- RbP2H3O6 (P-1), Se substituting for P (site 2 of 2), 1 in 4: GW (G₀W₀@r2SCAN) calculated maximum gap around the Fermi energy 4.334 eV, calculated HOMO-LUMO gap 4.334 eV
- Ge1 V1 Y1(001) (P4/nmm, #129), 7.6 Å film: DFT-PBEsol WF 2.6 eV
- A15 trimolybdenum silicide: HSEsol DOS near E<sub>F</sub> (about ±0.4 eV) 0.383 states/eV per atom
- La2Au3ZnGa4 (P-4m2), neutral La-on-Ga antisite (site 3 of 3), 30-atom cell, from the pure elements: PET-OMAD-S (machine-learned potential) E<sub>f</sub> 1.0 eV
- Co4 Ni5 Rh2 (P1, #1): DFT-PBEsol magnetic moment per atom 1.1 μ_B/atom
- Cs3KS2 (P-4m2), neutral Cs-on-K antisite, 24-atom cell: DFT-HSE06 calculated maximum gap around the Fermi energy 2.848 eV, calculated HOMO-LUMO gap 2.848 eV
- Hf2 S4 Se2 Zr1 (Cm, #8), two-dimensional structure, 2 layers: DFT (LDA) (remark: doubtful) electron effective mass 0.39 m₀
- bismuth orthoniobate (I4<sub>1</sub>/a, #88): r2SCAN+rVV10 mean atomic volume 13 Å³ per atom [experiment: BiNbO4 (P-1): volume 13.55 Å³/atom (diffraction)]